DFT results

Compound	Space group	Case	Method	net magnetic moment μ [μB per atom]	experimental value
SrNiSb2O6	R3	-	PBEsol+SOC	0.2	-
Cs2LiMnI6	P-3m1	-	DFT-PBEsol	0.4	-
PtCo3Ga4	R3	-	PBEsol+SOC	0.2	-
FeCoPd6	P4/mmm	at 5 GPa	hybrid DFT (HSE06)	1.0	-
Ta2Fe3Co	P63/mmc	-	DFT-PBEsol	0.4	-
Cr2HfZr2S8	C2/m	-	DFT (LDA)	0.4	-
MnFeSe2	P-4m2	-1.5% uniaxial strain along [001]	TM	0.9	-
Cr3GaTiSe8	R3m	spins up-up-down	hybrid DFT (HSE06)	0.2	-
Fe2AlB2 MAB phase	-	+1.8% shear strain between [100] and [001]	DFT (r2SCAN)	0.6	unstrained Fe2AlB2 (Cmmm): saturation moment per atom = 0.48 μB (2 K, saturation magnetisation)
rocksalt PuSb	-	+1.5% biaxial strain in the (001) plane	mBEEF	2.5	unstrained PuSb (Fm-3m): net moment = 0.335 μB/atom (by magnetisation measurements)
Cu2MnSbS4	Fmm2	spins up-up-down	BEEF-vdW	0.2	-
Rh2MnIn	P4/mmm	-	DFT (r2SCAN)	1.2	-